First-principles data

Calculations on Sc4GeBr6 (space group Pbam) with r²SCAN+rVV10 yield a Sc-3d N(E_F) per eV per Sc atom of 0.99, a Ge-4s N(E_F) per eV per Ge atom of 0.001, a Ge-4p N(E_F) per eV per Ge atom of 0.035 and a Br-4p N(E_F) per eV per Br atom of 0.040.

With r2SCAN meta-GGA, we obtain for CaP4O11 (space group P21/c) a band-gap shift per unit pressure of 85.6 meV/GPa, a calculated volume deformation potential of the band gap a_V of -2.36 eV and a bulk modulus (K) of 27.5 GPa.

With r2SCAN meta-GGA, we obtain for hcp Al (space group P63/mmc) a shear modulus of 28.9 GPa, a Young modulus of 78.2 GPa, a ν of 0.35, a ρ of 2.80 g cm⁻³, a bulk modulus (K) of 88.8 GPa and a universal anisotropy index (5G_V/G_R + K_V/K_R − 6) of 0.76. When Al (Fm-3m) is measured, the Young's modulus is 70.3 GPa (293 K), the Poisson's ratio is 0.34 and the bulk modulus is 75 GPa (adiabatic). When Al (cubic, Fm-3m) is measured, the density is 2.7 g/cm³ (293 K). When Al (fcc, Fm-3m) is measured, the shear modulus is 25 GPa (298 K).

Calculations on AgMgCa3 (space group P21/m) with r2SCAN meta-GGA yield a bare conduction-electron plasma energy E_p of 3.58 eV, a smallest principal Drude plasma energy ħω_p of 2.93 eV, a lowest plasmon energy of 9.31 eV, a −Re(ε)/Im(ε) at a wavelength of 633 nm of 2.0, a fraction of incident sunlight absorbed by an opaque specimen of 23 % and a visible light transmittance of a 10 nm film of 56 %.